DFT results

Crystal; Symmetry; Case; Method; Remark; Result; experiment
LaAlSi2; P-3m1; -; the RPA on the volume (on r²SCAN's orbitals); -; RPA atomic volume 21.55 Å^3/atom; volume 21.80 Å³/atom (diffraction)
Th3HfO8; Pm-3m, no. 221; -; DFT-r2SCAN; -; formation energy from the elements -4.00 eV/atom; -
Pr6CoBr10; P-1, no. 2; -; DFT-HSE06; 4f levels left out; computed minimum direct band gap 0.82 eV; -
lithium tetrahydridoborate (LiBH4); P42/m, no. 84; (001) slab; DFT-r2SCAN; perhaps lowered by a distortion; surface energy per unit area 0.10 J/m2; -
LaMg2MnP3; P63/mmc, no. 194; -; r²SCAN+rVV10; -; "maximum atomic magnetic moment μ_max 4.07 Bohr magnetons; spontaneous magnetization 0.00 T; FM stabilisation energy against the most favourable competing order -98.4 meV per magnetic atom"; -
SrLaFeMoO6; P21, no. 4; -; r²SCAN+U; -; net spin moment 0.00 Bohr magnetons per atom; -
AgAl2O4; Pnnm; double counting: following, bands: r2scan, kelvin: 600; r²SCAN+DMFT at 600 K, paramagnetic; -; "paramagnetic DFT+DMFT gap 2.0 eV; largest long-time local moment (z component, paramagnetic DMFT) 0.72 Bohr magnetons; largest DMFT instantaneous local moment m_inst along the spin quantisation axis 0.87 Bohr magnetons"; -
AgMnSbO4F2; P21/c, no. 14; -; r²SCAN+U+rVV10; -; "crystal density 5.91 g/cm^3; E_hull (compound itself excluded from the hull) 30 meV atom⁻¹"; -
MoSi(110); P213, no. 198; -; DFT-r2SCAN; -; vacuum work function 4.85 eV; -
Cs8Pb3Sn2S4; P1, no. 1; -; DFT-HSE06; -; computed minimum direct band gap 1.42 eV; -
Na2NbSe3; P-1, no. 2; -; r²SCAN+rVV10; -; "maximum atomic magnetic moment μ_max 0.70 Bohr magnetons; spontaneous magnetization 0.09 T; FM stabilisation energy against the most favourable competing order 5 meV per magnetic atom"; -
V12Cu3Ga4AlN4(-111); P1, no. 1; -; DFT-r2SCAN; -; surface energy per unit area 2.55 J/m2; -